Calculated properties

Calculations on RuNbO4 (space group Cmmm) (+2.25% shear strain between [100] and [010]) with r2SCAN yield a magnetic moment per atom of 0.21 Bohr magnetons per atom.
With r2SCAN, we obtain for tetragonal ZnGeAs₂ (space group P4̄m2) a B_0 of 71 GPa.
With SevenNet-0 (machine-learned potential), we obtain for tetragonal Sr₂TiNbO₆ (space group P4/mmm) a VRH shear modulus G of 79.08 GPa, a modulus of elasticity (Hill average) of 204.6 GPa, an elastic modulus C11 of 302.5 GPa, an elastic modulus C12 of 97.53 GPa, an elastic modulus C13 of 99.55 GPa and an elastic modulus C33 of 287.8 GPa.
Calculations on rhombohedral ordered Ge₀.₁₂₅Si₀.₈₇₅ (space group R3m) (-2.25% biaxial strain in the (0001) plane) with PBEsol yield a cell parameter a of 3.776 Å, a lattice parameter c of 38.21 Å, a density of 2.843 g/cm^3, an avg. NN distance r_NN of 2.331 Å, a shortest bond length from Ge to its first coordination sphere of 2.344 Å and a longest center-to-vertex distance in the Ge coordination polyhedron of 2.393 Å.
Calculations on Sc4YBN6 (space group P3m1) with PBEsol yield a harmonic mean of the directional hole effective masses of 2.764 m_0.
With SevenNet-l3i5 (machine-learned potential), we obtain for rhombohedral InAlO₃ (space group R3c) a VRH shear modulus G of 91.92 GPa, a modulus of elasticity (Hill average) of 233.1 GPa, an elastic modulus C11 of 346.6 GPa, an elastic modulus C12 of 144.8 GPa, an elastic modulus C13 of 82.43 GPa and an elastic modulus C33 of 238.7 GPa.
Calculations on monoclinic GaAlO₃ (space group Cm) (-0.75% biaxial strain in the (100) plane) with PBEsol yield a longest center-to-vertex distance in the Ga coordination polyhedron of 2.048 Å and a (100) out-of-plane strain of 0.912 %.
With PBE, we obtain for high quartz (SiO₂) (+4.5% shear strain between [11-20] and [1-100]) an avg. NN distance r_NN of 1.623 Å, a shortest bond length from Si to its first coordination sphere of 1.619 Å and a longest center-to-vertex distance in the Si coordination polyhedron of 1.629 Å.
With revPBE, we obtain for zincblende GaBi a volume of 34.3 Å³ per atom.
Calculations on a two-dimensional (2D) nanosheet of TiSnS₄ (+3% uniaxial strain along a shortest lattice vector, other dimensions held) with PBE yield an avg. NN distance r_NN of 2.497 Å, an out-of-plane distance between the outermost atoms of 2.861 Å, a shortest bond length from Ti to its first coordination sphere of 2.476 Å and a longest center-to-vertex distance in the Ti coordination polyhedron of 2.492 Å.
Calculations on orthorhombic RuRhCo₂ (space group Cmmm) (+0.8% biaxial strain in the (001) plane) with PBEsol yield a theoretical bandgap of 0.00 eV.
With rev-vdW-DF2, we obtain for trigonal InAl₅Sb₆ (space group P3m1) a formation energy per atom of -0.17 eV/atom.
With PET-MAD-S 1.6 (machine-learned potential), we obtain for orthorhombic BaCaCu₂Si₂ (space group Pmm2) a volume of 22.8 Å³ per atom.
With MACE-MPA-0 (machine-learned potential), we obtain for cubic Rb₄VS₄ (space group P4̄3m) (+1% biaxial strain in the (110) plane) a volume of 32.9 Å³ per atom.
In experiments on MgTi2O5 (Cmcm) at ambient pressure, the volume is 11.37 Å³/atom (diffraction). With rigid-ion Morse (force field), we obtain for karrooite (MgTi₂O₅) (at 3 GPa) a volume of 11.4 Å³ per atom.
Calculations on tetragonal Ba₃ZrTi₂O₉ (space group P4mm) (+2% uniaxial strain along [100]) with rigid-ion Morse (force field) yield a volume of 13.7 Å³ per atom.
Calculations on trigonal Ti₅TaC₄ (space group P3m1) with PBE yield a theoretical bandgap of 0.00 eV.
With LDA, we obtain for a two-dimensional (2D) nanosheet of PbTe (remark: without LO-TO splitting) a maximum zone-center phonon frequency (no LO-TO splitting) of 133 1/cm.
Experiment gives Si (P63/mmc) a highest zone-centre phonon of 516 cm⁻¹ (4-layer polytype, powder, Raman at room temperature). Calculations on hexagonal diamond Si (space group P63/mmc) with GFN1-xTB (tight binding) (remark: without LO-TO splitting) yield a maximum zone-center phonon frequency (no LO-TO splitting) of 439 1/cm.
Calculations on monoclinic Cu₃Sc₂AlO₆ (space group C2/m) with PBE yield a lowest zone-center optical phonon frequency (negative if imaginary) of 59.00 1/cm.
Experimentally, unstrained ThTi2O6 (brannerite (monoclinic), C2/m) has a highest zone-centre phonon of 765 cm⁻¹ (ceramic, Raman spectroscopy). Calculations on ThTi2O6 (space group C2/m) (+3% uniaxial strain along [001], other dimensions held) with PBEsol (remark: without LO-TO splitting) yield a maximum zone-center phonon frequency (no LO-TO splitting) of 718 1/cm.
Experimentally, CaTiO3 (Pnma) has a shear modulus of 106 GPa (ultrasonic interferometry). With r2SCAN, we obtain for cubic perovskite CaTiO₃ a VRH shear modulus G of 116.2 GPa, a modulus of elasticity (Hill average) of 290.8 GPa, an elastic modulus C11 of 376.0 GPa, an elastic modulus C12 of 104.5 GPa and an elastic modulus C44 of 104.7 GPa.
With PBE+D3(BJ), we obtain for CaH2O2 (space group P-3m1) (-0.75% biaxial strain in the (0001) plane) a (0001) out-of-plane strain of 0.407 %.
With SevenNet-0 (machine-learned potential), we obtain for Mg2Sn3O5 (space group Imm2) (remark: without LO-TO splitting) a maximum zone-center phonon frequency (no LO-TO splitting) of 585 1/cm.